- Al4InN2P3 (space group R3m, #160): r²SCAN+rVV10 calculated minimum direct energy gap 0.181 eV
- Cs2KAlCl6 (space group Fm-3m): HSE06 hybrid DFT calculated minimum direct energy gap 6.088 eV
- monoclinic Ga2S3 (space group Cc): DFT (PBEsol) calculated minimum direct energy gap 1.758 eV [expt.: band gap 3.2 eV]
- CdI4Na2 (space group Cmmm, #65): TASK calculated minimum direct energy gap 3.764 eV
- wurtzite CdSe, -1% biaxial strain in the (10-10) plane: PBEsol+D3(BJ) calculated minimum direct energy gap 0.556 eV [expt.: unstrained CdSe (hexagonal, P63mc): band gap 1.7 eV]
- ordered In0.5Sc0.5N (space group I-42d, #122): DFT (PBEsol) calculated minimum direct energy gap 2.319 eV
- rhombohedral Al4C3 (space group R-3m, #166), -1% biaxial strain in the (10-10) plane: HSE06 hybrid DFT calculated minimum direct energy gap 2.864 eV
- B2PSb (space group R3m, #160): AM05 calculated minimum direct energy gap 1.567 eV
- Y2TeSeF2 (space group C2/m), +1% biaxial strain in the (010) plane, other dimensions held: TM calculated minimum direct energy gap 1.042 eV
- KLaRbTe4Y (space group P2/m, #10), -0.8% biaxial strain in the (001) plane: DD-RSH-CAM calculated minimum direct energy gap 2.442 eV
- ordered Rb2Se0.5Te0.5 (space group P4/mmm, #123): HSE06 hybrid DFT calculated minimum direct energy gap 2.621 eV
- BCl2O3RbZn2 (space group R32, #155), at 6 GPa: r2SCAN meta-GGA calculated minimum direct energy gap 4.590 eV
- ordered Sc0.5Al0.5N (space group C2/m, #12), +1% uniaxial strain along [100]: r2SCAN meta-GGA calculated minimum direct energy gap 2.075 eV
- Ge5S2SnTe4 (space group Cm, #8): HSE06 hybrid DFT calculated minimum direct energy gap 0.784 eV
- Ag2HgSe4Si (space group I-42m, #121), +6.75% shear strain between [110] and [001]: HSE06 hybrid DFT calculated minimum direct energy gap 0.983 eV, ΔE vs. the undeformed cell 7.652 meV per atom, shear stress τ 1.377 GPa
- Al2As2GaP (space group I-4m2, #119), +1% uniaxial strain along [001]: WC calculated minimum direct energy gap 1.313 eV
- AlCs2ScTe4 (space group C2, #5): DFT (PBEsol) calculated minimum direct energy gap 1.914 eV
- Br4CsH2Rb (space group I422, #97), on the lattice of CsRbH2Cl4: evGW0@r²SCAN calculated minimum direct energy gap 7.341 eV
- CdClI3Rb2 (space group Immm, #71): DD-r²SCANH calculated minimum direct energy gap 4.366 eV
- Sc2AlN3 (space group I4/mmm), at 4.5 GPa: PBE0 calculated minimum direct energy gap 2.144 eV
- zinc-blende SrTe: GW (G0W0 from r²SCAN) calculated minimum direct energy gap 4.431 eV [expt.: SrTe (Fm-3m): smallest direct gap 3.6 eV (optical spectroscopy)]
- Ge3S4Se2 (space group P3m1, #156): r²SCAN+rVV10 calculated minimum direct energy gap 0.833 eV
- BaLa2O6Sn (space group R3, #146), +3% uniaxial strain along [0001]: HSE06 hybrid DFT calculated minimum direct energy gap 4.944 eV
- SnSi2 (space group P3m1), +1.2% biaxial strain in the (0001) plane: N12 calculated minimum direct energy gap 0.192 eV
- orthorhombic SiS2 (space group Ibam): HSE06+D3 calculated minimum direct energy gap 4.502 eV
- 4H-SZn (space group P6_3mc, #186), +2.4% uniaxial strain along [11-20]: HSE06 hybrid DFT calculated minimum direct energy gap 3.337 eV [expt.: unstrained SZn (4H, P63mc): band gap 3.85 eV]
- Bi2MgTe4 (space group R-3m, #166), +2.4% shear strain between [0001] and [1-100]: HSE06+D3(BJ) calculated minimum direct energy gap 0.969 eV, ΔE vs. the undeformed cell 1.924 meV per atom, shear stress τ 0.863 GPa
- AsNa2O4Y (space group P2/m, #10): HSE06 hybrid DFT calculated minimum direct energy gap 2.922 eV, directional harmonic mean hole mass ⟨1/m_h*⟩⁻¹ 0.960 m_e, Voigt–Reuss–Hill shear modulus 57.73 GPa, Young's modulus (Voigt–Reuss–Hill average) 144.4 GPa, Poisson's ratio (Hill) 0.251, longitudinal wave speed c_L in a polycrystal 6.286 km/s
- B2NP (space group P3m1, #156), +2% biaxial strain in the (10-10) plane: HSE06 hybrid DFT calculated minimum direct energy gap 1.557 eV, ΔE vs. the undeformed cell 12.80 meV per atom, mean biaxial stress (tension positive) 11.56 GPa
- Ba3B2Ti3O12 (space group P-62m), +1.6% biaxial strain in the (0001) plane: mBJ calculated minimum direct energy gap 3.345 eV
- C2CaN2Se2 (space group C2/c, #15), +3.6% uniaxial strain along [010], other dimensions held: optPBE-vdW calculated minimum direct energy gap 2.990 eV
- CdPbS3Sn (space group P3m1, #156), +0.75% biaxial strain in the (0001) plane: DFT-LDA calculated minimum direct energy gap 0.237 eV